{"formula": "monoclinic ordered Hf0.5Zr0.5O2", "sg": "Pc", "case": "uniaxial strain ∥ [100]: -1%", "xc": "PBE0@PBE", "calculated minimum direct band gap [eV]": 6.506}
{"formula": "AuCu3-type YIn3", "sg": "Pm-3m", "xc": "DFT (PBE)", "DOS within ~0.2 eV of EF [states/eV per atom]": 0.450, "shear modulus (VRH average) [GPa]": 25.40, "Hill-averaged Young's modulus [GPa]": 65.90, "elastic constant C11 [GPa]": 85.43, "elastic constant C12 [GPa]": 38.55, "elastic constant C44 [GPa]": 26.80}
{"formula": "1T-tin diselenide", "sg": "P-3m1", "case": "at 6 GPa", "xc": "PBE+D3(BJ)", "wavenumber of the lowest-lying optical phonon at the Brillouin zone centre (negative if imaginary) [cm⁻¹]": 152.1}
{"formula": "h-TiAl2", "case": "uniaxial strain ∥ [001]: +0.75%", "xc": "DFT (PBE)", "calculated energy gap [eV]": 0.00}
{"formula": "tetragonal barium peroxide", "sg": "I4/mmm", "observed": "volume 16.52 Å³/atom (diffraction)", "xc": "PBE+D3(BJ)", "average volume per atom [Å3/atom]": 16.8}
{"formula": "NaCl-type potassium bromide", "observed": "band gap 7.4 eV (rock salt, mostly low-temperature values)", "xc": "PBEsol+D3(BJ)", "calculated minimum direct band gap [eV]": 4.172}
{"formula": "trigonal SrZn2N2", "sg": "P-3m1", "xc": "r2SCAN meta-GGA", "harmonic mean of the directional hole effective masses [m0]": 0.282}
{"formula": "ordered W0.5Mo0.5S2", "case": "sheet, under an in-plane biaxial strain of +2.25%", "xc": "DFT-LDA", "average nearest-neighbour interatomic distance [Å]": 2.399, "thickness d from the bottommost to the topmost atom [Å]": 3.069, "shortest S–neighbor distance in the first coordination shell [Å]": 2.396, "longest S bond length in the first coordination shell [Å]": 2.405}
{"formula": "rhombohedral CdInAlO4", "sg": "R3m", "case": "uniaxial strain ∥ [0001]: -1.5%", "xc": "DFT (PBEsol)", "strain energy Es [meV atom⁻¹]": 1.665, "uniaxial stress (tension positive) [GPa]": -2.851}
{"formula": "trigonal SnSi5C6", "sg": "P3m1", "case": "-0.75% biaxial strain parallel to (10-10)", "xc": "DFT (PBEsol)", "calculated minimum direct band gap [eV]": 2.435}
{"formula": "cubic CeLaOs4", "sg": "F-43m", "xc": "DFT (PBEsol)", "density [g/cm3]": 15.77, "average nearest-neighbour interatomic distance [Å]": 2.838, "unit-cell edge length a [Å]": 7.595, "mean distance d_avg of the 6 nearest atoms from the Os site [Å]": 2.685}
{"formula": "Pb2SnI6", "sg": "P3m1", "case": "+4.5% biaxial strain in the (0001) plane, other dimensions held", "xc": "DFT-LDA", "conduction-band effective mass [m0]": 0.39}
{"formula": "1T-titanium diselenide", "sg": "P-3m1", "case": "+1.6% (0001) biaxial strain, out-of-plane dimension fixed", "xc": "rev-vdW-DF2", "remark": "without LO-TO splitting", "ω_max(Γ) [cm⁻¹]": 286}
{"formula": "trigonal Sc2O3 (scandium oxide)", "sg": "P-3m1", "observed": "Sc2O3 (Ia-3): band gap 5.7 eV", "xc": "B3LYP", "calculated energy gap [eV]": 5.41}
{"formula": "LiTaF3", "sg": "P63/mmc", "xc": "DFT (PBEsol)", "unit-cell edge length a [Å]": 5.470, "unit-cell edge length c [Å]": 6.603, "density [g/cm3]": 4.753, "average nearest-neighbour interatomic distance [Å]": 1.874, "shortest Li–neighbor distance in the first coordination shell [Å]": 1.810, "longest Li bond length in the first coordination shell [Å]": 1.810}
{"formula": "trigonal ordered Ga0.5Al0.5N", "sg": "P3m1", "case": "-2.4% biaxial strain parallel to (11-20)", "xc": "r2SCAN meta-GGA", "remark": "without LO-TO splitting", "ω_max(Γ) [cm⁻¹]": 820}
{"formula": "α-ferrous sulfate", "observed": "FeSO4 (Pnma): volume 11.81 Å³/atom (293 K, diffraction)", "xc": "DFT (PBE)", "average volume per atom [Å3/atom]": 12.1}
{"formula": "Zr2N2S", "sg": "P-3m1", "xc": "DFT (PBE)", "remark": "without LO-TO splitting", "ω_max(Γ) [cm⁻¹]": 575}
{"formula": "NbP", "sg": "I41md", "case": "-3% biaxial strain in the (001) plane", "observed": "unstrained NbP (tetragonal, I41md): density 6.5 g/cm³ (298 K); unstrained NbP (β, I41md): a = 3.34, c = 11.408 Å", "xc": "DFT (PBE)", "unit-cell edge length a [Å]": 3.242, "unit-cell edge length c [Å]": 11.79, "density [g/cm3]": 6.641, "average nearest-neighbour interatomic distance [Å]": 2.505, "shortest P–neighbor distance in the first coordination shell [Å]": 2.505, "longest P bond length in the first coordination shell [Å]": 2.526}
{"formula": "hexagonal V3WS4Se4", "sg": "P-6m2", "xc": "DFT-LDA", "DOS within ~0.4 eV of EF [states/eV per atom]": 0.521, "spin polarization near EF [%]": -6.53, "largest single-site spin moment (m_max) [μB]": 0.478}
{"formula": "tetragonal Cs6CdZnBr10", "sg": "I-42m", "case": "+3% biaxial strain parallel to (001)", "xc": "HSE06@PBE", "calculated minimum direct band gap [eV]": 4.422}
{"formula": "orthorhombic RbLiTa2O6", "sg": "Pmm2", "xc": "HSE06@PBE", "calculated minimum direct band gap [eV]": 4.160}
{"formula": "Hf3ZrCN3", "sg": "I4mm", "xc": "MACE-MPA-0 (machine-learned potential)", "bulk modulus B0 [GPa]": 287}
{"formula": "rhombohedral ordered Sr0.5Ca0.5O", "sg": "R-3m", "xc": "DFT-LDA", "average volume per atom [Å3/atom]": 14.7}
{"formula": "B2 AuMg", "xc": "DFT (PBE)", "DOS within ~0.2 eV of EF [states/eV per atom]": 0.284, "Fermi-surface average of vF [10⁵ m/s]": 12.97}
{"formula": "tetragonal AlNbO4 (aluminum niobate)", "sg": "P-4m2", "case": "at 10 GPa", "xc": "MS2", "remark": "doubtful", "conduction-band effective mass [m0]": 0.72}
{"formula": "rhombohedral GaBP2", "sg": "R3m", "case": "-4.5% biaxial strain parallel to (0001)", "xc": "rev-vdW-DF2", "average volume per atom [Å3/atom]": 14.9}
{"formula": "orthorhombic LaCuZn", "sg": "Imm2", "xc": "PBE+D3(BJ)", "heat of formation [eV/atom]": -0.24}
{"formula": "Sc2TiAlO6", "sg": "P4/mmm", "xc": "DFT (PBE)", "heat of formation [eV/atom]": -2.75}
{"formula": "tetragonal WS3 (tungsten trisulfide)", "sg": "P4/nmm", "xc": "rev-vdW-DF2", "remark": "without LO-TO splitting", "ω_max(Γ) [cm⁻¹]": 532}
{"formula": "CsCl-type cesium bromide", "case": "at 2 GPa", "xc": "SCAN", "conduction-band effective mass [m0]": 0.50}
{"formula": "tetragonal LuSi2TaO8", "sg": "I-4m2", "xc": "MACE-MPA-0 (machine-learned potential)", "heat of formation [eV/atom]": -3.16}